Calculated properties

## As1 Cl1 S1 [P-1, triclinic], on the lattice of AsSBr
MN15 results
calculated E$_{g}$ (direct): 4.281 eV

## C$_{8}$H$_{4}$As$_{2}$ [P2$_{1}$/c, monoclinic], at 4.5 GPa
HSE06+D3(BJ) results
remark: doubtful
calculated E$_{g}$ (direct): 1.156 eV

## As1 In4 P1 Sb2 [I-4, tetragonal], +1.5% shear strain between [001] and [110]
hybrid DFT (HSE06) results
calculated E$_{g}$ (direct): 0.458 eV
strain energy: 0.829 meV per atom
shear stress: 0.562 GPa

## C$_{6}$H$_{5}$NO$_{2}$ [P-1, triclinic], at 2 GPa
HSE06+D3 results
remark: doubtful: two programs disagree under rVV10
calculated E$_{g}$ (direct): 4.289 eV

## Hf1 Mg1 N2 [P3m1, trigonal], -1% biaxial strain in the (11-20) plane
r2SCANh results
calculated E$_{g}$ (direct): 4.415 eV

## C$_{6}$H$_{2}$B$_{2}$Cl$_{2}$Se$_{4}$ [P-1, triclinic]
r2SCAN+D3(BJ) results
calculated E$_{g}$ (direct): 3.233 eV

## post-perovskite MgGeO3 [Cmcm], -2% biaxial strain in the (100) plane
hybrid DFT (HSE06) results
calculated E$_{g}$ (direct): 5.006 eV
median optical transition energy: 13.35 eV
experiment: unstrained MgGeO3 (Pbca): optical gap 5.68 eV (polycrystal, 295 K, diffuse reflectance)

## InAl4As4Sb [R3m]
hybrid DFT (HSE06) results
calculated E$_{g}$ (direct): 1.317 eV
reciprocal of the direction-averaged inverse hole effective mass: 0.264 mₑ